DFT results

Within derived from HSE06 and from r2SCAN's bands with HSE06's correction to the gap (with spin-orbit coupling), MgGa2Te4 (P-42m) (temperature: 300, carriers: electrons, doping: 19) is found to have a computed band gap with spin-orbit coupling of 1.25 eV.

Within r2SCAN's bands with HSE06's correction to the gap (with spin-orbit coupling), ThH2I2 (P-3m1) (temperature: 300, carriers: holes, doping: 19) is found to have a computed band gap with spin-orbit coupling of 2.62 eV.

BeIBr (Cmmm) (temperature: 300, carriers: holes, doping: 19) was studied in r2SCAN's bands with HSE06's correction to the gap (with spin-orbit coupling), where its computed band gap with spin-orbit coupling equals 4.95 eV.

Within r2SCAN's bands with HSE06's correction to the gap (with spin-orbit coupling), Au3NbTe4 (P-43m) (temperature: 300, carriers: electrons, doping: 19) is found to have a computed band gap with spin-orbit coupling of 1.54 eV.

BeICl (#65) (temperature: 300, bands: hse06, carriers: holes, doping: 19) was studied in derived from HSE06 and from r2SCAN's bands fitted to HSE06's (with spin-orbit coupling), where its computed band gap with spin-orbit coupling equals 5.18 eV.

NaNbO<sub>2</sub> (#194) (temperature: 300, bands: hse06, carriers: holes, doping: 19) was studied in derived from HSE06 and from r2SCAN's bands fitted to HSE06's (with spin-orbit coupling), where its computed band gap with spin-orbit coupling equals 2.26 eV.

Dy<sub>2</sub>O<sub>2</sub>Te (#139) was studied in r2SCAN's bands with HSE06's correction to the gap (with spin-orbit coupling) (remark: 4f levels left out), where its computed band gap with spin-orbit coupling equals 1.70 eV.

Within HSE06 (with r2SCAN's spin-orbit coupling added), NaSbSe<sub>2</sub> (#15) (gap: HSE06, wavelength: 589, thickness: 500) is found to have a computed band gap with spin-orbit coupling of 0.80 eV and a computed excess of the least direct gap over the band gap with spin-orbit coupling of 0.02 eV. When NaSbSe2 (Fm-3m) is measured, the band gap is 1.3 eV (298 K, approximate).

Within HSE06 hybrid DFT, Pb3TiO6 (Pm) is found to have a computed band gap with spin-orbit coupling of 2.14 eV.

Within HSE06 (with r2SCAN's spin-orbit coupling added), Hg<sub>6</sub>(PF<sub>6</sub>)Te<sub>4</sub>F<sub>3</sub> (#87) (gap: HSE06, wavelength: 589, thickness: 500) is found to have a computed band gap with spin-orbit coupling of 3.14 eV and a computed excess of the least direct gap over the band gap with spin-orbit coupling of 0.00 eV.

CsSbO(OH)<sub>4</sub> (#23) was studied in HSE06 hybrid DFT, where its computed band gap with spin-orbit coupling equals 4.99 eV and its energy above competing phases equals 34 meV/atom.

ordered In<sub>0.5</sub>Al<sub>0.5</sub>I<sub>2</sub> (#88) (temperature: 300, bands: hse06, carriers: holes, doping: 19) was studied in derived from HSE06 and from r2SCAN's bands fitted to HSE06's (with spin-orbit coupling), where its computed band gap with spin-orbit coupling equals 2.96 eV.

Ho2SeS2 (Immm) was studied in derived from HSE06 and from r2SCAN's bands with HSE06's correction to the gap (with spin-orbit coupling) (remark: 4f levels left out), where its computed band gap with spin-orbit coupling equals 2.56 eV.

InTiSbO6 (P42nm) (temperature: 300, bands: hse06, carriers: holes, doping: 19) was studied in derived from HSE06 and from r2SCAN's bands fitted to HSE06's (with spin-orbit coupling), where its computed band gap with spin-orbit coupling equals 3.75 eV.

Within derived from HSE06 and from r2SCAN's bands fitted to HSE06's (with spin-orbit coupling), BaPbTi<sub>2</sub>O<sub>6</sub> (#99) (temperature: 300, bands: hse06, carriers: holes, doping: 19) is found to have a computed band gap with spin-orbit coupling of 3.03 eV.

PdCl<sub>2</sub> (#12) (temperature: 300, bands: hse06, carriers: holes, doping: 19) was studied in derived from HSE06 and from r2SCAN's bands fitted to HSE06's (with spin-orbit coupling), where its computed band gap with spin-orbit coupling equals 2.21 eV.

Rb<sub>2</sub>Sn<sub>2</sub>O<sub>3</sub> (#166) was studied in r2SCAN's bands with HSE06's correction to the gap (with spin-orbit coupling), where its computed band gap with spin-orbit coupling equals 1.70 eV.

Within derived from HSE06 and from r2SCAN's bands fitted to HSE06's (with spin-orbit coupling), InSbO<sub>4</sub> (#109) (temperature: 300, bands: hse06, carriers: holes, doping: 19) is found to have a computed band gap with spin-orbit coupling of 2.31 eV.

Within r2SCAN's bands with HSE06's correction to the gap (with spin-orbit coupling), ordered InGe<sub>0.5</sub>Si<sub>0.5</sub>O<sub>3</sub> (#149) (temperature: 300, carriers: holes, doping: 19) is found to have a computed band gap with spin-orbit coupling of 3.88 eV.

sulvanite Cu<sub>3</sub>NbSe<sub>4</sub> (#215) was studied in derived from HSE06 and from r2SCAN's bands fitted to HSE06's (with spin-orbit coupling), where its computed band gap with spin-orbit coupling equals 2.23 eV. Experiment gives Cu3NbSe4 (P-43m) a band gap of 2.13 eV (optical).

Within derived from HSE06+D3 and from r2SCAN's bands fitted to HSE06's (with spin-orbit coupling), LuYCBr2 (P3m1) (temperature: 300, bands: hse06, carriers: electrons, doping: 19) is found to have a computed band gap with spin-orbit coupling of 1.47 eV.

Within r2SCAN's bands with HSE06's correction to the gap (with spin-orbit coupling), CuAlTeSe (#25) (temperature: 300, carriers: holes, doping: 19) is found to have a computed band gap with spin-orbit coupling of 1.29 eV.

Li<sub>2</sub>HfN<sub>2</sub> (#164) (temperature: 300, carriers: holes, doping: 19) was studied in derived from HSE06 and from r2SCAN's bands with HSE06's correction to the gap (with spin-orbit coupling), where its computed band gap with spin-orbit coupling equals 2.92 eV.

Within r2SCAN's bands with HSE06's correction to the gap (with spin-orbit coupling), LiAgS (#216) (temperature: 300, carriers: holes, doping: 19) is found to have a computed band gap with spin-orbit coupling of 1.49 eV.

Within derived from HSE06 and from r2SCAN's bands fitted to HSE06's (with spin-orbit coupling), LaCuOS (#129) (temperature: 300, bands: hse06, carriers: holes, doping: 19) is found to have a computed band gap with spin-orbit coupling of 2.89 eV. Experiment gives it a band gap of 3.1 eV (ZrCuSiAs type, direct).

CaAl2Si2-type BaMg<sub>2</sub>As<sub>2</sub> (temperature: 300, bands: hse06, carriers: electrons, doping: 19) was studied in derived from HSE06 and from r2SCAN's bands fitted to HSE06's (with spin-orbit coupling), where its computed band gap with spin-orbit coupling equals 1.57 eV.

MgNb<sub>2</sub>W<sub>2</sub>O<sub>12</sub> (#146) was studied in HSE06 hybrid DFT, where its computed band gap with spin-orbit coupling equals 3.80 eV.

Within r2SCAN's bands with HSE06's correction to the gap (with spin-orbit coupling), Sm2O2S (P-3m1) (remark: 4f levels left out) is found to have a computed band gap with spin-orbit coupling of 3.89 eV.

Y<sub>2</sub>Ti<sub>3</sub>WO<sub>12</sub> (#14) was studied in HSE06 hybrid DFT, where its computed band gap with spin-orbit coupling equals 4.25 eV.

Within derived from HSE06 and from r2SCAN's bands fitted to HSE06's (with spin-orbit coupling), CuBe<sub>2</sub>BS<sub>4</sub> (#82) (temperature: 300, bands: hse06, carriers: holes, doping: 19) is found to have a computed band gap with spin-orbit coupling of 3.04 eV.

AuCl (#141) was studied in r2SCAN's bands with HSE06's correction to the gap (with spin-orbit coupling), where its computed band gap with spin-orbit coupling equals 1.97 eV.

Within derived from HSE06 and from r2SCAN's bands fitted to HSE06's (with spin-orbit coupling), KTaN<sub>2</sub> (#122) (temperature: 300, bands: hse06, carriers: holes, doping: 19) is found to have a computed band gap with spin-orbit coupling of 3.65 eV. Experiment gives KTaN2 (Pbca) a band gap of 2.5 eV (powder, diffuse reflectance).